{"compound": "rhombohedral BaCaBiBr", "space_group": "R-3m, No. 166", "method": "PET-MAD-S 1.6 (machine-learned potential)", "cell volume per atom [Å3/atom]": 39.8}
{"compound": "alpha-strontium metasilicate", "system": "(100)-plane biaxial strain: -0.8%", "method": "HSE06", "cell volume per atom [Å3/atom]": 14.8, "experimental value": "unstrained SrSiO3 (C2/c): volume 14.92 Å³/atom (293 K, diffraction)"}
{"compound": "Sc2SSeTe", "space_group": "P21/m", "method": "vdW-DF2", "cell volume per atom [Å3/atom]": 28.1}
{"compound": "Ti2Ir", "space_group": "I4/mmm", "method": "r2SCAN", "cell volume per atom [Å3/atom]": 15.2}
{"compound": "TiAgGa2", "space_group": "P4/mmm", "method": "optB86b-vdW", "cell volume per atom [Å3/atom]": 15.9}
{"compound": "monoclinic TaNbPt2", "space_group": "C2/m, No. 12", "system": "(001)-plane biaxial strain: +2.4%", "method": "r2SCAN", "cell volume per atom [Å3/atom]": 16.7}
{"compound": "rhombohedral Y2TeH4", "space_group": "R-3m, No. 166", "method": "vdW-DF-cx", "cell volume per atom [Å3/atom]": 13.4}
{"compound": "rhombohedral AuSn2", "space_group": "R-3m, No. 166", "method": "HSE06", "remark": "doubtful", "cell volume per atom [Å3/atom]": 25.2, "experimental value": "AuSn2 (Pbca): volume 23.72 Å³/atom (diffraction)"}
{"compound": "trigonal CaScAu2Ga2", "space_group": "P-3m1, No. 164", "method": "r²SCAN+SOC", "cell volume per atom [Å3/atom]": 20.0}
{"compound": "SrLaPSe", "space_group": "R3m", "method": "r2SCAN", "cell volume per atom [Å3/atom]": 29.6}
{"compound": "hexagonal SrPtAl", "space_group": "P-62m, No. 189", "method": "rSCAN", "cell volume per atom [Å3/atom]": 21.8}
{"compound": "rhombohedral NaCaCdInBr6", "space_group": "R3, No. 146", "method": "MACE-MPA-0 (machine-learned potential)", "cell volume per atom [Å3/atom]": 33.4}
{"compound": "orthorhombic GaAlAsSb", "space_group": "Pmm2, No. 25", "method": "PBEsol", "cell volume per atom [Å3/atom]": 25.8}
{"compound": "monoclinic barium dicarbide (BaC2)", "space_group": "C2/m, No. 12", "method": "vdW-DF3-opt1", "cell volume per atom [Å3/atom]": 22.6}
{"compound": "tetragonal La3Ga2", "space_group": "I4/mmm, No. 139", "method": "AM05", "cell volume per atom [Å3/atom]": 27.2}
{"compound": "orthorhombic TaZrN2", "space_group": "Pmc21, No. 26", "method": "r2SCAN", "cell volume per atom [Å3/atom]": 13.8}